DFT results

Ti₆GaSb (P6̄m2, No. 187), at 7.5 GPa; r²SCAN; lattice constant a 5.681 Å; unit-cell parameter c 4.609 Å; mass per unit volume 6.170 g/cm³; average nearest-neighbor distance 2.820 Å; minimum distance from Sb to its nearest neighbors 2.833 Å; maximum first-shell bond length around antimony 2.840 Å
BeEu3Pd8 (P63/mmc); PBE+U; lattice constant a 5.535 Å; unit-cell parameter c 17.30 Å
NaAu₂ (Fd3̄m, No. 227); PBEsol; lattice constant a 7.841 Å; mass per unit volume 11.49 g/cm³; average nearest-neighbor distance 2.932 Å; minimum distance from Au to its nearest neighbors 2.772 Å; maximum first-shell bond length around gold 2.772 Å; vs experimental value: a = 7.79 Å (C15 (Cu2Mg type))
GdRu₂SiC (Cmcm, No. 63); PBE+U; lattice constant a 3.858 Å; lattice parameter b 11.10 Å; unit-cell parameter c 7.168 Å; vs experimental value: a = 3.83, b = 11.069, c = 7.157 Å (293 K, diffraction, on the paper's own axes)
NaNO₂ (Imm2, No. 44), +0.8% uniaxial strain along [010]; PBEsol; lattice constant a 3.555 Å; lattice parameter b 5.463 Å; unit-cell parameter c 5.522 Å; mass per unit volume 2.136 g/cm³; average nearest-neighbor distance 1.568 Å; minimum distance from N to its nearest neighbors 1.263 Å; vs experimental value: NaNO2 (Imm2): a = 3.642, b = 5.375, c = 5.653 Å (diffraction, on the paper's own axes); unstrained NaNO2 (Imm2): density = 2.17 g/cm³ (293 K, from specific gravity)
Bi₄PO₄I (C2/m, No. 12); PBEsol; lattice constant a 12.70 Å; lattice parameter b 3.861 Å; unit-cell parameter c 8.144 Å; mass per unit volume 9.119 g/cm³; average nearest-neighbor distance 2.420 Å; lattice parameter β (conventional cell) 105.2 degrees
SrMn₂As₂ (P3̄m1, No. 164), no spin; PBEsol; lattice constant a 3.816 Å; mass per unit volume 6.179 g/cm³; average nearest-neighbor distance 2.407 Å
YMn₄C₄ (P4₂/nmc, No. 137); PBE; lattice constant a 4.885 Å; unit-cell parameter c 7.003 Å
Mn₆RuPd (P6̄m2, No. 187), +1.5% biaxial strain in the (0001) plane; PBEsol; lattice constant a 5.192 Å; unit-cell parameter c 3.946 Å; mass per unit volume 9.681 g/cm³; average nearest-neighbor distance 2.419 Å; minimum distance from Ru to its nearest neighbors 2.555 Å; maximum first-shell bond length around ruthenium 2.600 Å
SnSSe, sheet; PBEsol; lattice constant a 3.720 Å; average nearest-neighbor distance 2.623 Å; thickness t measured between outermost atomic centres 3.061 Å; minimum distance from S to its nearest neighbors 2.593 Å; maximum first-shell bond length around sulfur 2.593 Å
W₂MoN₃ (Amm2, No. 38), -3% biaxial strain in the (010) plane; PBE; lattice constant a 2.801 Å; lattice parameter b 2.940 Å; unit-cell parameter c 14.49 Å; mass per unit volume 14.07 g/cm³; average nearest-neighbor distance 2.147 Å; minimum distance from N to its nearest neighbors 2.121 Å
Eu₄Au₇Sn₉ (P4̄m2, No. 115); PBE+U; lattice constant a 4.783 Å; unit-cell parameter c 23.01 Å
GeSi₂O₆ (C2, No. 5), +3% uniaxial strain along [100]; PBE; lattice constant a 9.070 Å; lattice parameter b 4.978 Å; unit-cell parameter c 5.533 Å; mass per unit volume 2.988 g/cm³; average nearest-neighbor distance 1.645 Å; minimum distance from Ge to its nearest neighbors 1.757 Å
TiCo₂Ni (R3̄m, No. 166); PBE; lattice constant a 5.102 Å; unit-cell parameter c 18.65 Å
ZrSi2O6 (C222), +2.4% biaxial strain in the (001) plane; PBEsol; lattice constant a 5.311 Å; lattice parameter b 10.15 Å; unit-cell parameter c 5.815 Å; mass per unit volume 2.579 g/cm³; average nearest-neighbor distance 1.665 Å; minimum distance from O to its nearest neighbors 1.629 Å
Cu₂CoMnO₄ (I4̄m2, No. 119); PBEsol; lattice constant a 4.058 Å; unit-cell parameter c 9.096 Å; mass per unit volume 6.761 g/cm³; average nearest-neighbor distance 1.978 Å; minimum distance from Co to its nearest neighbors 1.934 Å; maximum first-shell bond length around cobalt 2.052 Å
YHfC₄ (Pmmm, No. 47), -0.5% biaxial strain in the (001) plane; PBEsol; lattice constant a 2.720 Å; lattice parameter b 3.596 Å; unit-cell parameter c 6.129 Å; mass per unit volume 8.738 g/cm³; average nearest-neighbor distance 1.885 Å; minimum distance from Y to its nearest neighbors 2.715 Å
Pb₂BiNbO₆ (Amm2, No. 38), +1% uniaxial strain along [001]; PBE; lattice constant a 8.055 Å; lattice parameter b 6.385 Å; unit-cell parameter c 7.092 Å; mass per unit volume 7.397 g/cm³; average nearest-neighbor distance 2.068 Å; minimum distance from Nb to its nearest neighbors 1.827 Å
MgZnO₂ (C2/m, No. 12), +1.5% biaxial strain in the (001) plane; PBEsol; lattice constant a 10.10 Å; lattice parameter b 3.047 Å; unit-cell parameter c 5.135 Å; mass per unit volume 5.205 g/cm³; average nearest-neighbor distance 2.091 Å; minimum distance from Mg to its nearest neighbors 2.080 Å
TiZr₂O₆ (Immm, No. 71), at 1.5 GPa; PBE; lattice constant a 3.569 Å; lattice parameter b 5.018 Å; unit-cell parameter c 10.58 Å; mass per unit volume 5.721 g/cm³; average nearest-neighbor distance 2.132 Å; minimum distance from Zr to its nearest neighbors 2.177 Å
Si₅GeN₈ (Pm, No. 6), +2.4% uniaxial strain along [010]; PBEsol; lattice constant a 7.641 Å; lattice parameter b 3.009 Å; unit-cell parameter c 7.664 Å; mass per unit volume 3.529 g/cm³; average nearest-neighbor distance 1.744 Å; minimum distance from N to its nearest neighbors 1.722 Å
Sn₂WMoS₈ (Pmm2, No. 25), -4.5% biaxial strain in the (100) plane; rVV10; lattice constant a 3.502 Å; lattice parameter b 11.21 Å; unit-cell parameter c 6.177 Å; mass per unit volume 5.300 g/cm³; average nearest-neighbor distance 2.463 Å; minimum distance from Sn to its nearest neighbors 2.671 Å
TaW₄GeSi₉ (I4mm, No. 107), -1% biaxial strain in the (001) plane; PBE; lattice constant a 3.217 Å; unit-cell parameter c 40.09 Å; mass per unit volume 9.938 g/cm³; average nearest-neighbor distance 2.627 Å; minimum distance from Ta to its nearest neighbors 2.657 Å; maximum first-shell bond length around tantalum 2.711 Å
LaBiAl₂O₆ (R32, No. 155); PBE; lattice constant a 5.414 Å; unit-cell parameter c 13.15 Å; mass per unit volume 7.430 g/cm³; average nearest-neighbor distance 2.028 Å
wurtzite GaN; PBEsol; lattice constant a 3.183 Å; unit-cell parameter c 5.186 Å; mass per unit volume 6.109 g/cm³; average nearest-neighbor distance 1.946 Å; vs experimental value: a = 3.189, c = 5.186 Å (wurtzite, 298 K), density = 6.15 g/cm³ (wurtzite, 300 K)
Ru2B3 (P63/mmc); r²SCAN; lattice constant a 2.910 Å; unit-cell parameter c 12.78 Å; mass per unit volume 8.313 g/cm³; average nearest-neighbor distance 2.051 Å; minimum distance from B to its nearest neighbors 1.853 Å; maximum first-shell bond length around boron 2.191 Å; vs experimental value: a = 2.905, c = 12.81 Å (hexagonal), density = 8.32 g/cm³ (hexagonal, theoretical density)
Sn7ZnO8 (Cm), -1% uniaxial strain along [100]; rev-vdW-DF2; lattice constant a 5.170 Å; lattice parameter b 4.509 Å; unit-cell parameter c 23.43 Å; mass per unit volume 6.259 g/cm³; average nearest-neighbor distance 2.138 Å; minimum distance from Sn to its nearest neighbors 2.140 Å
BiInGa2O6 (R3); PBE; lattice constant a 5.412 Å; unit-cell parameter c 14.69 Å; mass per unit volume 7.474 g/cm³; average nearest-neighbor distance 2.047 Å; minimum distance from Ga to its nearest neighbors 1.976 Å; maximum first-shell bond length around gallium 2.119 Å
SnPbGeSi₃N₈ (Pm, No. 6), +2% biaxial strain in the (001) plane; PBE; lattice constant a 8.144 Å; lattice parameter b 3.191 Å; unit-cell parameter c 8.075 Å; mass per unit volume 5.331 g/cm³; average nearest-neighbor distance 1.818 Å; minimum distance from Pb to its nearest neighbors 2.081 Å
PdCoSi₄ (R3̄m, No. 166), at 10 GPa; r²SCAN; lattice constant a 3.798 Å; unit-cell parameter c 19.18 Å; mass per unit volume 5.777 g/cm³; average nearest-neighbor distance 2.277 Å
NbS₂ (P3̄m1, No. 164), +3% biaxial strain in the (0001) plane; PBE+D3(BJ); lattice constant a 3.416 Å; unit-cell parameter c 5.654 Å; mass per unit volume 4.563 g/cm³; average nearest-neighbor distance 2.485 Å; minimum distance from Nb to its nearest neighbors 2.485 Å; maximum first-shell bond length around niobium 2.485 Å; vs experimental value: NbS2 (P-3m1): a = 3.42, c = 5.938 Å (film, 293 K, synchrotron powder XRD); unstrained NbS2 (rhombohedral, R3m): density = 4.4 g/cm³ (298 K)
BiSbTe (P3m1), +3% uniaxial strain along [1-100]; PBEsol; lattice constant a 4.461 Å; unit-cell parameter c 17.31 Å; mass per unit volume 7.813 g/cm³; average nearest-neighbor distance 3.031 Å; minimum distance from Sb to its nearest neighbors 2.988 Å; maximum first-shell bond length around antimony 3.184 Å